First-principles data

Within DFT-HSE06, Nb$_2$Ti$_6$VZn$_3$ (Cmmm, #65) (biaxially strained by -1.2% in the (001) plane) is found to have an average volume per atom of 16.1 Å^3/atom.
FHfN (R$\bar{3}$m, #166) was studied in optB88-vdW, where its average volume per atom equals 11.5 Å^3/atom.
Within DFT-r2SCAN, FeW$_3$ (Cmmm, #65) is found to have an E$_{form}$ of 0.12 eV atom⁻¹.
BaCaF$_6$Hg (Imm2, #44) was studied in DFT-PBEsol, where its E$_{form}$ equals -3.05 eV atom⁻¹.
Within DFT-r2SCAN, monoclinic AgCNS (sheared by +3% between the [010] and [100] axes) (remark: doubtful: it relaxed to a cell whose proportions differ from the given one's by over 8%) is found to have a lowest optical phonon frequency at Γ (imaginary shown as negative) of 23.16 cm^-1, a direction-averaged optical dielectric constant of 4.406 and a directionally averaged long-wavelength refractive index of 2.099.
Within DFT-PBEsol, eta-AuSn$_4$ (Ccce, #68) is found to have an average volume per atom of 24.9 Å^3/atom. Measurements on AuSn4 (Aea2) find a volume of 24.84 Å³/atom (diffraction).
Br$_3$ClCsInRb$_2$ (Pm, #6) (biaxially strained by -0.8% in the (001) plane) was studied in DFT-r2SCAN, where its longest Cl–X distance (X = first-shell neighbor) equals 3.547 Å and its strain along the (001) plane normal equals 1.042 %.
BrH$_4$IRb$_6$ (C2/m, #12) was studied in DFT-HSE06, where its calculated band gap equals 4.23 eV.
Hf$_3$O$_8$V (Immm, #71) was studied in SevenNet-0 (machine-learned potential), where its Γ-point frequency of the computational cell's topmost phonon branch equals 738.1 cm^-1.
ordered Mg$_{0.5}$Cd$_{0.5}$SiSbAs (C2, #5) was studied in DFT (LDA), where its average electron effective mass equals 0.08 m0.
Within DFT-HSE06, Zn2Ga2O5 (R3m) (+3% biaxial strain in the (10-10) plane, other dimensions held) is found to have an average nearest-neighbor distance of 1.981 Å, a shortest O–X distance (X in the first shell) of 1.861 Å and a longest O–X distance (X = first-shell neighbor) of 2.131 Å.
AuK$_5$O$_2$Te (P4/mmm, #123) was studied in DFT-r2SCAN (remark: without LO-TO splitting), where its highest Γ-point phonon frequency equals 596 cm^-1.